First-principles data

O3 Ti1 Tl2 [Pnma], (101) slab by r²SCAN (remark: on (101), next to O and Tl) → r2SCAN final-state (FS) energy of H₂ split into neighbouring adsorbates 0.74 eV
Mo3 Si3 W2 [Ibam], (001) slab by r²SCAN → workfunction 4.3 eV
sulvanite-type copper tantalum selenide by r²SCAN → B_0 38 GPa
Al3 Pd2 Sm1 [P6/mmm] by r²SCAN (remark: 4f moments left out) → magnetization M 0.0 μ_B/atom [measured: saturation moment per atom = 0.02667 μB (single crystal, 1.9 K, SQUID magnetometry)]
zinc-blende ZnSe [F-43m] by r²SCAN → modulus of rigidity 31 GPa, elastic modulus 79 GPa [measured: shear modulus = 28.9 GPa (polycrystal, ultrasonic pulse-echo overlap), Young's modulus = 67 GPa (polycrystal, standard CVD)]
C₆H₅ON₂Cl [P2₁/c] by r2SCAN+rVV10 → density 1.65 g/cm^3, formation energy ΔE_cp relative to the most competing phases 268 meV/atom, atomization energy per atom 4.98 eV/atom
Sn4 Ti6 Zr1 [P6₃/mmc] by r2SCAN+rVV10 → average volume per atom 19 Å³ per atom
Ag1 Cl48 K7 Rb16 Rh8 [P3̄m1] by HSEsol → magnetization M 0.0 μ_B/atom
B2 Ce3 N4 [Immm], (001) slab by r²SCAN → surface formation energy 1.5 J/m²
Au1 B1 Pd4 [C2/c], (201̄) slab by r²SCAN (remark: on (20−1), S next to Pd, H to Au and Pd) → r2SCAN final-state (FS) energy of H₂S split into neighbouring adsorbates -1.08 eV
Ge1 Rh3 Y2 [R3̄m], (213̄1) slab by r²SCAN → surface formation energy 1.7 J/m²
chalcopyrite zinc silicon arsenide by r2SCAN+rVV10 → density 4.76 g/cm^3, formation energy ΔE_cp relative to the most competing phases -112 meV/atom, atomization energy per atom 3.42 eV/atom [measured: density = 4.7 g/cm³ (chalcopyrite)]
orthorhombic LaYO3 [Pnma] by r²SCAN → particle elongation (Gibbs–Wulff construction) 1.03, flatness of the equilibrium crystal habit 1.06, Wulff-averaged surface energy 1.16 J/m², formation energy of a 5 nm nanoparticle -3.619 eV/atom, equilibrium morphology sphericity 0.934
C4 Ga1 Ti3 [Pm3̄m] by r²SCAN → formation energy per atom -0.3 eV/atom
Co6 Ge1 Mn5 [P3̄m1] by r²SCAN → formation energy per atom -0.2 eV/atom
Hf3 O8 Sr2 [C2/m] by HSE06 → theoretical E_g (direct) 6.15 eV, bandgap calculated with spin–orbit coupling (SOC) 5.95 eV
Cu2 Mg1 Si1 Te4 [I4̄2m], (001) slab by PBEsol → E_vac − E_VBM 4.8 eV
In1 N1 Y3 [Cmcm] by r²SCAN → average volume per atom 23 Å³ per atom
D023-ZrGa₃ by r²SCAN → B_0 107 GPa
Au1 Ta5 [Cmmm] by PBEsol → B_0 215 GPa
In7 Lu1 O28 Si8 [C2], non-spin-polarized by r2SCANh → density 5.21 g/cm^3
Hf2 Pd3 Zn1 [P4mm] by r²SCAN → density 12.24 g/cm^3, formation energy ΔE_cp relative to the most competing phases -27 meV/atom, atomization energy per atom 5.15 eV/atom, total DOS at the Fermi energy 0.38 per eV per atom
Ca4 S3 [Pm3̄m] by vdW-DF3-opt2 → theoretical band gap 0.0 eV
chalcopyrite copper gallium diselenide [I4̄2d], (110) slab by HSE06, as a correction to r2SCAN+rVV10 → HSE06 depth of the valence band maximum below the vacuum level 5.62 eV, electron affinity (EA) from the HSE06 hybrid functional 4.23 eV [measured: CuGaSe2 (I-42d): electron affinity = 4 eV]
Hg1 Mg2 Te3 [Cc] by NEVPT2 → Co²⁺ ⁴T_1(F) absorption band energy 0.645 eV, Co²⁺ ⁴A_2 → ⁴T_1(P) transition energy 2.24 eV
Fe3 Ge1 Ni12 [Im3̄m] by r²SCAN → density 8.98 g/cm^3, formation energy ΔE_cp relative to the most competing phases 14 meV/atom, atomization energy per atom 4.75 eV/atom, total DOS at the Fermi energy 0.60 per eV per atom
V3Sb4 [C2/m] by r2SCAN+rVV10 → B_0 84 GPa
TiNi3Si2 [C2/m] by r²SCAN → density 6.30 g/cm^3, formation energy ΔE_cp relative to the most competing phases 74 meV/atom, atomization energy per atom 5.27 eV/atom, total DOS at the Fermi energy 0.55 per eV per atom
Ba1 Cl3 H1 [P2₁/c] by HSE06 → theoretical band gap 6.8 eV
Hf5ZrC4 [C2/m] by PBEsol, harmonic → lowest Γ-point optical phonon frequency (PBEsol, negative if imaginary) 107 cm⁻¹, ω_max(Γ) (PBEsol, no NAC) 636 cm⁻¹, lowest phonon frequency at cell-doubling q-points (PBEsol, negative if imaginary) 43 cm⁻¹, largest imaginary phonon frequency from PBEsol (shown as negative, 0 if none) 0 cm⁻¹, ω_max (PBEsol phonons) 636 cm⁻¹, centroid of the PBEsol phonon density of states 314 cm⁻¹
Ba2OTe [P4/nmm] by r²SCAN → average volume per atom 32 Å³ per atom [measured: volume = 31.49 Å³/atom (200 K, diffraction)]
Cs8NiAu8I15Br8 [P1] by HSE06 → theoretical band gap 0.0 eV